Simulation summary

Crystal, Symmetry, Theory, Remark, Formation energy from the elements [eV atom⁻¹], experiment
hexagonal Ti₃ZnN₂, P6₃/mmc, r2SCAN meta-GGA, -, -1.41, -
tetragonal Ag₂InAlTe₄, I-4, DFT (PBEsol), -, -0.26, -
MgZn4Se2Te3, R3m, DFT (PBEsol), -, -0.59, -
orthorhombic SiO₂, Pnma, optB88-vdW, doubtful: it includes the strain energy of another functional's geometry, -2.80, "SiO2 (α-quartz, P3121): formation enthalpy = -911 kJ/mol (298 K)"
orthorhombic Ca₂Sn₄SeS₅, Cmmm, PET-OMat-S (machine-learned potential), -, -0.97, -
orthorhombic ordered CdS₀.₇₅Se₀.₂₅, Pmm2, mBEEF, doubtful: it includes the strain energy of another functional's geometry, -0.74, -
rhombohedral CoIrSi₄, R-3m, HSE06 hybrid DFT, -, -0.44, -
tetragonal Hf₄PbGeAs₆, I-42m, r2SCAN meta-GGA, -, -0.65, -
rhombohedral VFe₄AlSi₂, R-3m, DFT (PBEsol), -, -0.63, -
tetragonal Sr₂MgLi, P4mm, r2SCAN meta-GGA, -, 0.00, -
trigonal CaLaCu₂As₂, P-3m1, WC, doubtful: it includes the strain energy of another functional's geometry, -0.87, -
rhombohedral CuGaTe₂, R-3m, r²SCAN+D4, -, -0.11, CuGaTe2 (I-42d): formation enthalpy = -168.2 kJ/mol
Ga2B4N3P3, C222, HSE06 hybrid DFT, doubtful: it includes the strain energy of another functional's geometry, -0.25, -
rhombohedral ordered AlP₀.₂₅As₀.₇₅, R3m, MS-PBEl, -, -0.59, -
trigonal Sr₂Zn₃, P-3m1, PET-OMat-S (machine-learned potential), -, -0.19, -
orthorhombic LaEuPd₆Au₄, Immm, r2SCAN meta-GGA, -, -0.61, -
tetragonal In₂YSi₂, I4/mmm, DFT (PBEsol), -, -0.10, -
cubic Mg₄Te₃O, P-43m, SevenNet-0 (machine-learned potential), -, -1.21, -
hexagonal CrGeN₂, P6₃/mmc, DFT-LDA, doubtful: it includes the strain energy of another functional's geometry, -0.33, -
trigonal Li₅In₄, P-3m1, AM05, doubtful: it includes the strain energy of another functional's geometry, -0.30, -
cubic ordered Sr₀.₂₅Ca₀.₇₅Cl₂, Pm-3m, rVV10, -, -2.66, -
tetragonal CdLa₂N₂, I4/mmm, SOGGA, -, -1.02, -
tetragonal TiCoAgCu, P4mm, PET-OMat-S (machine-learned potential), -, -0.05, -
tetragonal TiCu₄, I4/m, PET-MAD-S 1.6 (machine-learned potential), -, -0.09, TiCu4 (Pnma): formation enthalpy = -27.65 kJ/mol (calorimetry)
rhombohedral Sn₃CdSSe₃, R3m, PET-OMat-S (machine-learned potential), -, -0.44, -
K2TeI4, I4/mmm, DFT (PBEsol), -, -1.05, -
chalcopyrite CuInSe₂, I-42d, DFT-LDA, -, -0.40, formation enthalpy = -200 kJ/mol
monoclinic TaNb₃Pt, Cm, r²SCAN+SOC, doubtful: it includes the strain energy of another functional's geometry, -0.26, -
orthorhombic ordered SrSe₀.₂₅Te₀.₇₅, Cmmm, WC, -, -1.93, -
cubic Ba₂AuBi, Fm-3m, PBEsol+D3(BJ), -, -0.87, -
orthorhombic RuNbCN, Amm2, HSE06 hybrid DFT, -, -0.12, -
TiWCN, Amm2, SevenNet-0 (machine-learned potential), -, -0.64, -